DFT results

VTaO₄ (P2/c, no. 13) was studied in DFT-PBEsol (remark: without LO-TO splitting), where its highest phonon wavenumber at q = 0 (without LO–TO splitting) equals 751 cm^-1.
B₇N₄P₃ (I4̄m2, no. 119) (uniaxial strain ∥ [100]: +3%, transverse dimensions constant) was studied in GFN1-xTB (tight binding), where its average electron effective mass equals 1.89 m₀.
Within HSEsol, Sr₃TiGeO₇ (I4mm, no. 107) (at the lattice parameters of Sr₃TiSnO₇) is found to have an average electron effective mass of 0.63 m₀.
Y₂ScAlO₆ (R3̄, no. 148) (uniaxial strain ∥ [0001]: +1.6%, transverse dimensions constant) was studied in DFT-PBEsol, where its calculated energy band gap equals 4.5 eV.
In4Ga3P5As2 (R3m) was studied in PET-OMat-S (machine-learned potential), where its softest optical mode frequency at q = 0 (negative if unstable) equals -82.03 cm^-1.
Within DFT-PBEsol, Hf₇AlC₂N₂ (Pmm2, no. 25) (external pressure of 8 GPa) is found to have a cell volume per atom of 14 Å3/atom.
Hf₂RePt (P4/mmm, no. 123) was studied in DFT-HSE06, where its cell volume per atom equals 18 Å3/atom.
Within DFT-PBEsol, BeZn₅S₅Se (P3m1, no. 156) is found to have an ε_s of 9.
Within PET-OMat-S (machine-learned potential), Sc8In2AlGa (Imm2) (+4.5% biaxial strain in the (100) plane) is found to have a cell volume per atom of 23 Å3/atom.
ZrWS3Se (Pm) (+1.5% uniaxial strain along [001]) was studied in rev-vdW-DF2, where its cell volume per atom equals 20 Å3/atom.
Within DFT (LDA), TiS₂ (titanium disulphide) (P6₃/mmc, no. 194) is found to have an enthalpy of formation of -1.3 eV/atom. In experiments on TiS2 (P-3m1), the formation enthalpy is -407 kJ/mol (powder, thermochemical tables of Kubaschewski et al.).
TaS2 (Fmm2) (started as Fmm2) was studied in HSE06+D3(BJ), where its enthalpy of formation equals -1.3 eV/atom. As measured, TaS2 (hexagonal) has a formation enthalpy of -354 kJ/mol (298 K).
Au₅PbGe (P4/mmm, no. 123) was studied in DFT (LDA), where its cell volume per atom equals 19 Å3/atom.
Within PET-OMat-S (machine-learned potential), LaAuSnS₃ (Cmcm, no. 63) (remark: without LO-TO splitting) is found to have a highest phonon wavenumber at q = 0 (without LO–TO splitting) of 327 cm^-1.
TaMoSi₂C₄ (P3m1, no. 156) (P3m1-ordered, unlike-pair fraction 40%) was studied in RPA@r²SCAN, where its configurational energy relative to the ordered P3m1 structure containing 20% unlike pairs equals 112.1 meV/atom.
V₂MnPd₉ (P4/mmm, no. 123) (at the lattice parameters of Nb₂MnPd₉) was studied in DFT-r2SCAN, where its density of states within about 0.4 eV of the Fermi energy equals 0.927 states/eV per atom, its spin polarization near E_F equals 35.41 %, its G_VRH equals 63.00 GPa, its Young's modulus (Voigt–Reuss–Hill average) equals 164.3 GPa, its c11 equals 190.3 GPa and its c12 equals 115.0 GPa.
Ti₃V₂N₄ (C2/m, no. 12) (external pressure of 16 GPa) was studied in DFT (LDA), where its calculated energy band gap equals 0.0 eV.
Cu₃AsSe₃ (R3c, no. 161) was studied in DFT-r2SCAN, where its cell volume per atom equals 19 Å3/atom.
Within BEEF-vdW, NbAlN (P4/nmm, no. 129) (remark: without LO-TO splitting) is found to have a highest phonon wavenumber at q = 0 (without LO–TO splitting) of 499 cm^-1.
Nb₈Sn₃AuC₄ (Imm2, no. 44) (external pressure of 1.5 GPa) was studied in DFT (LDA), where its density of states within about 0.4 eV of the Fermi energy equals 0.504 states/eV per atom.
Within LDA (VWN), LaAu2Si2 (P4/nmm) is found to have a density of states within about 0.2 eV of the Fermi energy of 0.299 states/eV per atom.
Sr₂LaTaO₆ (C2/m, no. 12) was studied in revTPSS, where its calculated energy band gap equals 3.7 eV.
Cd₃BN₃ (P4/mmm, no. 123) was studied in DFT-r2SCAN, where its c33 equals 183.7 GPa, its c44 equals 25.49 GPa, its Poisson's ratio from the Hill-averaged bulk and shear moduli equals 0.366, its longitudinal wave speed c_L in a polycrystal equals 4.907 km/s, its transverse elastic wave velocity in the polycrystal equals 2.256 km/s and its elastic-constant Debye temperature T_D equals 317.5 K.
HfCr₃Al₂C₂ (P3m1, no. 156) was studied in DFT-PBEsol, where its calculated energy band gap equals 0.0 eV.